When IrCo2Al3 (Cmmm) is calculated with WC, the calculated band-gap energy is 0.00 eV.

When NiRhCo8 (P4/m, no. 83) is calculated with r²SCAN+rVV10, the calculated band-gap energy is 0.00 eV.

We ran DFT-HSE06 on TaO (P4/nmm, no. 129) (+2.4% [001] uniaxial strain) and found that its calculated band-gap energy is 0.00 eV.

When SrZnO2 (R-3m, no. 166) (+2% (10-10) biaxial strain) is calculated with DFT-HSE06, the calculated band-gap energy is 3.77 eV. Experiment gives SrZnO2 (Pnma) a band gap of 3.95 eV (nanostructure, optical absorption edge).

We ran DFT-HSE06 on Mg6ZnO7 (R-3m, no. 166) and found that its calculated band-gap energy is 5.40 eV.

When CsRbCaCl2Br2 (I4mm, no. 107) is calculated with DFT-r2SCAN, the calculated band-gap energy is 5.28 eV.

We ran DFT-HSE06 on SnTaNbO6 (Cm) (+1% biaxial strain in the (001) plane) and found that its calculated band-gap energy is 3.28 eV.

When Ti3Rh (Pm-3n, no. 223) is calculated with vdW-DF-C09, the calculated band-gap energy is 0.00 eV.

We ran PBE0 on BaSrMgP2 (Cmc21) and found that its calculated band-gap energy is 2.36 eV.

When Mn3SnAs (P-4m2, no. 115) is calculated with DFT (LDA), the calculated band-gap energy is 0.00 eV.

When Nb2Ni3RhAl6 (I4mm, no. 107) (at 5 gigapascals) is calculated with SG4, the calculated band-gap energy is 0.00 eV.

When Pb2CdS3 (Immm, no. 71) is calculated with DFT-HSE06, the calculated band-gap energy is 1.21 eV.